Computed values

Compound; Space group; System; Theory; Volume V from the Hammer–Hansen–Nørskov functional (RPBE) [Å³/atom]; Formation energy computed using the RPBE functional [eV/atom]; observed
tetragonal Hf3Te2Y2; No. 139; compare: mixture; RPBE; 26.45; -0.677; -
Ba2La5As4S3; I4/mmm; compare: mixture; RPBE; 30.90; -1.745; -
tetragonal NaP3Rh5; No. 129; compare: mixture; RPBE; 15.76; -0.692; -
orthorhombic SrZn2; No. 74; compare: elements; RPBE; 25.56; -0.237; volume 24.28 Å³/atom (diffraction)
orthorhombic Ge6NiSc2; No. 65; compare: mixture; RPBE; 18.17; -0.404; -
tetragonal Hg3Rh8Sc6; No. 123; compare: mixture; RPBE; 18.19; -0.650; -
hcp aluminum; No. 194; compare: elements; RPBE; 16.96; 0.031; Al (Fm-3m): volume 16.41 Å³/atom (diffraction)
MgIn2O4; P4122; compare: mixture; RPBE; 13.33; -1.715; -
monoclinic As7Na2Te12; No. 12; compare: mixture; RPBE; 35.21; -0.054; -
C54 TiGe2; Fddd; compare: mixture; RPBE; 16.56; -0.379; volume 15.97 Å³/atom (diffraction)
orthorhombic Pt3Sn2; No. 63; compare: mixture; RPBE; 19.85; -0.444; -